Computed values

Compound & Space group & experiment & Theory & Remark & Heat of formation [eV atom⁻¹] \\
\hline
monoclinic Sn2STe & C2/m & - & r²SCAN & doubtful: it includes the strain energy of another functional's geometry & -0.3 \\
rhombohedral AlInO3 & R3c & - & SevenNet-0+D3(BJ) (machine-learned potential) & - & -2.3 \\
rhombohedral NbSc2CaO6 & R32 & - & GGA-PBE & - & -2.9 \\
monoclinic TaBi2SbO8 & Cm & - & GGA-PBEsol & - & -1.8 \\
Mn3Ni3GeP2 & P-6 & - & GGA-PBE & - & -0.5 \\
monoclinic Al4Sb3Bi & Cm & - & PET-OMat-S (machine-learned potential) & - & -0.1 \\
Hf2Zr3O10 & C2/m & - & GGA-PBEsol & doubtful: it includes the strain energy of another functional's geometry & -3.6 \\
tetragonal Sc2Ba3S6 & I4/mmm & - & GGA-PBEsol & - & -2.1 \\
2H-TaS2 & - & formation enthalpy = -354 kJ/mol, or -1.223 eV/atom (powder, Kubaschewski's thermochemical tables) & optB88-vdW & doubtful: it includes the strain energy of another functional's geometry & -1.3 \\
monoclinic Pt2GeSi & P21/m & - & PET-OMat-S (machine-learned potential) & - & -0.6 \\
tetragonal Al2LuLaO6 & I-42m & - & r²SCAN & - & -3.6 \\
orthorhombic WNb3O8 & Cmmm & - & GGA-PBEsol & - & -2.4 \\
monoclinic Al6N5Sb & Cm & - & revTPSS & doubtful: it includes the strain energy of another functional's geometry & -0.9 \\
orthorhombic TiZr2Pb3O9 & Amm2 & - & LAK & doubtful: it includes the strain energy of another functional's geometry & -2.8 \\
monoclinic Ni3RuN & C2/m & - & GGA-PBE & - & 0.2 \\
trigonal MoW2NbS8 & P3m1 & - & r2SCAN+D3(BJ) & - & -1.1 \\
LuFePt & Imma & - & r²SCAN & doubtful: it includes the strain energy of another functional's geometry & -0.8 \\
CuAl3 & P4/mmm & - & LAK & - & -0.1 \\
C5Si7 & Cm & - & GGA-PBEsol & - & 0.4 \\
cubic GeS & Fm-3m & GeS (orthorhombic, Pnma): formation enthalpy = -69 kJ/mol & r²SCAN & - & -0.1 \\
rhombohedral Nb2LiKO6 & R32 & - & GGA-PBEsol & - & -2.5 \\
ZrSi3CGe3 & Pmm2 & - & GGA-PBEsol & - & 0.1 \\
orthorhombic Al2CuRu & Cmmm & - & SevenNet-l3i5 (machine-learned potential) & - & -0.3 \\
orthorhombic Si4Ge3Sn & Pmm2 & - & LAK & - & 0.1 \\
trigonal Lu2Ge2O5 & P-3m1 & - & GGA-PBEsol & doubtful: it includes the strain energy of another functional's geometry & -2.3 \\
TiVW & Imma & - & PET-OMat-S (machine-learned potential) & - & 0.0 \\
SiO2 & P1 & SiO2 (alpha quartz, P3121): formation enthalpy = -910.7 kJ/mol (single crystal, 298.15 K) & MACE-MPA-0 (machine-learned potential) & - & -2.9 \\
tetragonal ZnSnS2 & P4mm & - & LDA & doubtful: it includes the strain energy of another functional's geometry & -0.4 \\
tetragonal AlCuCo2 & P4/mmm & - & revPBE & doubtful: it includes the strain energy of another functional's geometry & -0.1 \\
trigonal CSi11 & P3m1 & - & LDA & - & 0.2 \\
rhombohedral GeSiPAs & R3m & - & rev-vdW-DF2 & - & 0.2 \\
monoclinic Mo7Ru & P2/m & - & PET-OMat-S (machine-learned potential) & - & 0.1 \\